Simulation summary

[PET-MAD-S 1.6 (machine-learned potential)] δ′-dititanium nitride(001) surface, film 11.0 angstroms in thickness: surface energy σ = 2.09 J/m²
[PBE+D3(BJ)] ordered SnS1.25Se0.75 (space group P1), neutral sulfur interstitial (S_i), periodic cell with 24 atoms: calculated widest DOS gap near the Fermi level EF = 0.306 eV, calculated E_LUMO − E_HOMO = 0.000 eV; vs measured: undoped SnS1.25Se0.75 (alloy, P-3m1): optical gap = 1.71 eV (300 K, piezoreflectance)
[MACE-MPA-0 (machine-learned potential)] intermetallic CaZn4Cu (space group Cmmm): polycrystalline transverse sound velocity = 2.407 km/s, Debye characteristic temperature from elastic data = 308.5 K
[DFT (PBEsol)] nickel copper antimonide (Ni3Cu3Sb2) (space group P-4m2), lead atom occupying an antimony lattice site (Pb_Sb) (next to 8 Cu and 4 Ni), 1 of 8 replaced: average DOS within approximately ±0.4 eV of the Fermi level = 0.539 states/eV per atom
[rev-vdW-DF2] Mn2P2As3Cl3 (space group P31m), sheet, 2 layers: calculated band gap = 0.00 eV
[DFT (r2SCAN)] TiN (titanium mononitride) (space group P63/mmc), (10-10) surface, film 5.0 angstroms in thickness (remark: doubtful: it includes the strain energy of another functional's geometry): surface energy σ = 2.21 J/m²
[DFT (PBEsol)] Ba2TiNbO6 (space group P4/mmm), Sr substituting for Ba, 1 in 6 (remark: doubtful: it includes the strain energy of another functional's geometry): ΔE_sub = 0.01 eV
[r2SCAN+rVV10] VCoSi (space group F-43m), Pd substituting for Co, 12.5% Pd (remark: doubtful): cell spin magnetic moment = 0.259 μ_B, maximum local spin moment = 0.039 μ_B
[AM05] NiO (space group R-3m), neutral O interstitial, 28-atom cell, O-rich (remark: doubtful: it includes the strain energy of another functional's geometry): defect formation enthalpy ΔHf = 1.44 eV
[DFT (PBE)] sodium lithium manganese chloride (Na2Li4MnCl8) (space group I4/mmm): arithmetic mean of the Voigt and Reuss shear moduli = 12.47 GPa, E_VRH = 31.92 GPa, frequency of the highest optical mode at Γ in the computed cell = 313.1 1/cm, maximum local spin moment = 4.366 μ_B, mixing enthalpy with respect to Fm-3m Na6MnCl8 and Fm-3m Li6MnCl8 = 25.38 meV/atom, Hill-averaged Poisson ratio = 0.280
[DFT (PBEsol)] CaRuO3 (calcium ruthenium trioxide) (space group I4/mcm): density = 5.563 g cm⁻³, mean nearest-neighbour distance = 2.028 angstrom, a = 5.466 angstrom, unit cell dimension c = 7.558 angstrom, mean nearest-neighbour (NN) distance of calcium for a coordination number of 12 = 2.731 angstrom
[AM05] alpha-Sr2VO4 (space group I4/mmm), (001) surface, 6.3 Å film: net magnetic moment μ = 0.10 μB per atom